YCuW2O8 (P2/c): theory against experiment

Volume: calculated: r²SCAN0 12.16 Å³/atom; r²SCAN+rVV10 11.95 Å³/atom; HSEsol 11.99 Å³/atom; HSE06 12.45 Å³/atom; r2SCAN 12.2 Å³/atom | lab: 12.21 Å³/atom (diffraction)